Simulation summary

Pd9Se [Cmmm, #65] by GGA-PBE → highest magnetic moment on any atom 0.26 μB, magnetization 0.06 T, absolute spin polarisation at the Fermi level 19 %, energy of the lowest non-ferromagnetic order relative to the ferromagnetic state 0.0 meV per magnetic atom
FeZrOF5 [Pmc21, #26] by GGA-PBE → highest magnetic moment on any atom 3.21 μB, magnetization 0.00 T, energy of the lowest non-ferromagnetic order relative to the ferromagnetic state -577 meV per magnetic atom
α-chromium(IV) fluoride [P42/mnm, #136] by r2SCAN+U → highest magnetic moment on any atom 1.55 μB, magnetization 0.00 T, energy of the lowest non-ferromagnetic order relative to the ferromagnetic state -14 meV per magnetic atom
CdFeO3 [Pnma, #62] by r2SCAN+U → highest magnetic moment on any atom 3.75 μB, magnetization 0.88 T, absolute spin polarisation at the Fermi level 100 %, energy of the lowest non-ferromagnetic order relative to the ferromagnetic state 14 meV per magnetic atom
FeCo2Be [P4/mmm, #123] by r²SCAN → highest magnetic moment on any atom 2.95 μB, magnetization 0.00 T, absolute spin polarisation at the Fermi level 0.0 %, energy of the lowest non-ferromagnetic order relative to the ferromagnetic state -17 meV per magnetic atom
CrFeCoSi [F-43m, #216] by GGA-PBE → highest magnetic moment on any atom 1.54 μB, magnetization 0.79 T, absolute spin polarisation at the Fermi level 100 %, energy of the lowest non-ferromagnetic order relative to the ferromagnetic state 84 meV per magnetic atom [measured: CrFeCoSi (alloy, Fm-3m): saturation moment per atom = 0.705 μB (saturation magnetization)]
Rb3Mn2AuF12 [Pmm2, #25] by r2SCAN+U → highest magnetic moment on any atom 3.11 μB, magnetization 0.23 T
BaNiO2 [Ima2, #46] by r2SCAN+U → highest magnetic moment on any atom 1.50 μB, magnetization 0.00 T, energy of the lowest non-ferromagnetic order relative to the ferromagnetic state -87.2 meV per magnetic atom